{"compound": "trigonal CuAcTeO6", "space_group": "P312", "method": "r2SCANh", "maximum spin magnetic moment on a single atom [μB]": 1.014}
{"compound": "monoclinic VSeBr", "space_group": "P21/m", "method": "mTASK", "maximum spin magnetic moment on a single atom [μB]": 2.317}
{"compound": "triclinic SnCoCl5F", "space_group": "P1", "system": "P = 0.5 GPa", "method": "PBEsol", "maximum spin magnetic moment on a single atom [μB]": 2.432}
{"compound": "wolframite nickel tungsten oxide", "method": "PBEsol0", "remark": "not the ground state", "maximum spin magnetic moment on a single atom [μB]": 1.733, "expt.": "ordered moment = 2.25 μB (for Ni, by neutron diffraction, on a single crystal)"}